| compound | space group | case | functional | remark | result | experimental value |
|---|---|---|---|---|---|---|
| Y$_{2}$(CN$_{2}$)$_{3}$ | R-3c | (11-20) slab, CN$_{4}$-terminated, with 2 C beneath | r2SCAN | - | E$_{SS}$ − E$_{V}$ (filled surface states) 1.23 eV; scalar surface stress ½ Tr f (positive if tensile) 0.2 N/m | - |
| YSc$_{2}$N$_{3}$ (yttrium scandium nitride) | P-3m1 | N monovacancy ($\mathrm{V_{N}}$), site 1b at 0 0 0.5, in the growth that favours it most | r²SCAN with HSE06 band edges | further charges may be stable; Its formation energy is below zero at every Fermi level, so either the crystal takes up this defect in bulk, or a competing phase that would limit it isn't listed | formation energy with the Fermi level at midgap -1.51 eV | - |
| FeCoB$_{2}$ (iron cobalt boride) | Amm2 | (001) slab, Co-terminated, with B beneath and, on the other side, Fe-terminated, with B beneath | r2SCAN | - | mean surface excess energy per unit area 2.48 J/m2; mean surface stress (f$_{xx}$ + f$_{yy}$)/2 (tension positive) 3.2 N/m | - |
| ferroelectric orthorhombic HfO$_{2}$ | - | substitutional Si on the Hf site ($\mathrm{Si_{Hf}}$) | PBE0 | - | ε(+1/0) − E$_{v}$ 1.36 eV; ε(0/-1) − E$_{v}$ 5.35 eV; ε(-1/-2) − E$_{v}$ 5.46 eV | - |
| m-ZrO$_{2}$ | - | Cl–N complex ($\mathrm{Cl_{O}}$–$\mathrm{N_{O}}$) | PBE0 | - | ε(0/-1) − E$_{v}$ 5.36 eV | - |
| FeNiP (iron nickel phosphide) | P-62m | Fe/Ni site exchange, charge: 0 | r2SCAN | - | energy required to interchange two atoms on nearby lattice sites 0.18 eV | - |
| HfZrO4 | Pc | Ga on Hf's site next to La on Zr's site, an ordered alloy | HSE06 | some electrons of Ga_Hf–La_Zr(-4) may be the host's own; the host may rearrange around Ga_Hf–La_Zr(-4) | metastable ε(-3/-4) − E$_{v}$ 5.34 eV; metastable E$_{c}$ − ε(-3/-4) 0.24 eV | - |
| BiMoO4 | Cmcm | - | r²SCAN+U | - | density of states at the Fermi level with spin-orbit coupling 0.09 per eV per atom | - |
| Ba4TeSe2S | Imma | (013) surface, ending in half a plane of Ba over Se3S, from the bulk band edges | HSE06 | - | electron affinity (EA) 1.44 eV | - |
| chalcostibite CuSbS$_{2}$ | - | - | r²SCAN+rVV10 | - | energy above hull (E$_{hull}$) 2 meV per atom; crystal binding energy relative to isolated atoms 3.60 eV/atom; density 5.04 g/cm^3; energy of formation including the spin-orbit interaction -0.322 eV/atom | density 4.959 g/cm³ (chalcostibite, natural mineral, specific gravity), formation enthalpy -126.9 kJ/mol (powder, 298 K, EMF with a Cu+ solid electrolyte) |
| zircon-type HfSiO$_{4}$ | - | Al–F complex ($\mathrm{Al_{Si}}$–$\mathrm{F_{O}}$) | HSE06 | Al_Si–F_O(-2) has rearranged away from the named sites; the host may rearrange around Al_Si–F_O(-2); the host may rearrange around F_O(-1) | binding energy E$_{b}$ (> 0 is attractive) for Fermi level at the conduction band minimum -0.73 eV | - |
| Gd$_{2}$AlGe$_{2}$ (gadolinium aluminum germanide) | C2/c | (001) slab, terminated by half a layer of Al, with Gd beneath | r2SCAN | - | work function Φ 3.25 eV | - |
| InGaZnO$_{4}$ (indium gallium zinc oxide) | P2/m | Ga–vacancy complex ($\mathrm{Ga_{Zn}}$–$\mathrm{V_{Zn}}$), an ordered alloy | HSE06 | the host may rearrange around Ga_Zn–v_Zn(+2); a lower state of Ga_Zn–v_Zn(+2) may be missing | metastable ε(+2/+1) − E$_{v}$ 1.02 eV; metastable E$_{c}$ − ε(+2/+1) 1.96 eV | - |
| Zn2OSe | I-42d | (110) surface, ending in Zn over OSe, from the bulk band edges | r2SCAN | - | electron affinity (EA) 4.76 eV | - |
| CaF2 | Fm-3m | O on F's site next to Y on Ca's site | PBE0 | the host may rearrange around O_F–Y_Ca(+2); the host may rearrange around O_F(+1) | binding energy E$_{b}$ (> 0 is attractive) for $\mathrm{O_{F}}^{•}$ + $\mathrm{Y_{Ca}}^{•}$ ⇌ ($\mathrm{O_{F}}$–$\mathrm{Y_{Ca}}$)$^{••}$ -0.45 eV | - |
| CsWCl$_{6}$ (cesium tungsten chloride) | C2/c | (10-1) slab, Cl-terminated, with Cl and Cl beneath | r²SCAN+U+rVV10 | - | scalar surface stress ½ Tr f (positive if tensile) 0.1 N/m | - |
| NdRh2P2 | P4/nmm | - | r2SCAN | - | Rh–P nearest-neighbor distance 2.33 Å; Nd–P nearest-neighbor distance 3.11 Å | - |
| MgNH | P6/m | native Mg interstitial ($\mathrm{Mg_{i}}$) | r²SCAN with HSE06 band edges | - | number of unpaired electrons per defect of charge +2 0.00; number of unpaired electrons per defect of charge +1 1; number of unpaired electrons per defect of charge 0 0.00 | - |
| SrHfV$_{2}$O$_{8}$ (strontium hafnium vanadium oxide) | C2/m | (101) slab, terminated by 2 O, with 2 O and V beneath, from the bulk band edges | r2SCAN | - | electron affinity (EA) 4.28 eV | - |
| anhydrite (CaSO$_{4}$) | - | substitutional Y on the Ca site ($\mathrm{Y_{Ca}}$), in the growth that favours it most | r²SCAN with HSE06 band edges | - | formation energy in the +1 charge state with the Fermi level at the valence band maximum -3.40 eV; formation energy in the 0 charge state with the Fermi level at the valence band maximum 2.88 eV; formation energy in the -1 charge state with the Fermi level at the valence band maximum 7.21 eV; formation energy in the -3 charge state with the Fermi level at the valence band maximum 19.38 eV | - |
| ZrRhSb (zirconium rhodium antimonide) | F-43m | Zr monovacancy ($\mathrm{V_{Zr}}$) | r²SCAN with HSE06 band edges | further charges may be stable | 300 K emission peak width (FWHM) for capture of a VBM hole by the -4 charge state 0.19 eV | - |
| B2 AuZn | - | (111) slab, Zn-terminated, with Au beneath and, on the other side, Au-terminated, with Zn beneath | r2SCAN | - | mean surface excess energy per unit area 0.95 J/m2; mean surface stress (f$_{xx}$ + f$_{yy}$)/2 (tension positive) 0.5 N/m | - |
| AsSF | P2$_{1}$/m | native F interstitial ($\mathrm{F_{i}}$) | DD-RSH-CAM | - | ε(+1/-1) − E$_{v}$ 1.79 eV; E$_{c}$ − ε(+1/-1) 2.45 eV | - |
| NASICON-type CaTi$_{4}$(PO$_{4}$)$_{6}$ | - | neutral Ca monovacancy ($\mathrm{V_{Ca}}$), Ca-rich | r2SCAN | - | unrelaxed defect formation energy 11.64 eV; change in total magnetic moment 2 μ_B | - |